Crystal  Symmetry  System  Method  Calculated widest gap in the density of states around E<sub>F</sub> [eV]  Calculated HOMO-LUMO gap [eV]  experiment
Ga3AlAs4  P-42m  Ge substituting for Ga (site 2 of 2), under -1.2% of biaxial strain in the (001) plane, 1 in 12  LDA  0.552  0.000  Ga0.75Al0.25As (alloy, F-43m): band gap = 1.81 eV (film, 300 K, direct, reflectivity)
type-VIII clathrate silicon  -  -  LDA  1.223  1.223  Si (phase not stated): band gap = 1.12 eV (indirect, intrinsic)
Cd<sub>4</sub>Hg<sub>2</sub>S<sub>3</sub>Se<sub>3</sub>  P1  point defect Va<sub>Se</sub><sup>×</sup> (next to 3 Cd and 1 Hg), simulation box of 24 atoms  GGA-PBEsol  0.871  0.871  -
HgZn<sub>3</sub>S<sub>3</sub>Se  P3m1  point defect Au<sub>Hg</sub>, 1 of 4 replaced  HSE  0.887  0.000  -
GeSiO<sub>2</sub>S<sub>2</sub>  C2  -  GGA-PBEsol  2.346  2.346  -
MgZn<sub>2</sub>O<sub>3</sub>  P3m1  point defect Mg<sub>Zn</sub><sup>×</sup> (site 3 of 4), simulation box of 36 atoms  LDA  1.577  1.577  MgZn2O3 (alloy, P63mc): band gap = 3.99 eV (film, optical transmission)
CdSn<sub>5</sub>S<sub>6</sub>  Pm  point defect S<sub>Sn</sub><sup>×</sup> (site 3 of 5), simulation box of 24 atoms  HSE06@PBE  0.928  0.928  -
Ga<sub>2</sub>SeS  P-6m2  -  HSE06@PBE  1.764  1.764  -
Se (selenium)  P3<sub>1</sub>21  -  HSE06@PBE  0.815  0.815  band gap = 1.8 eV (hexagonal selenium, quoted experimental value)
CaZn<sub>3</sub>O<sub>4</sub>  Amm2  point defect N<sub>O</sub> (next to 2 Ca and 2 Zn), 6.25% N doping  GGA-PBEsol  0.545  0.545  -
LiIO<sub>3</sub> (lithium iodate)  P3  -  r2SCANh  5.023  5.023  LiIO3 (P63): band gap = 4.0 eV (room-temperature experimental gap)
MgCdZnTe<sub>3</sub>  P6<sub>3</sub>mc  point defect Cl<sub>Te</sub> (next to 1 Cd and 3 Mg), 1 of 18 replaced  vdW-DF-C09  1.010  0.000  -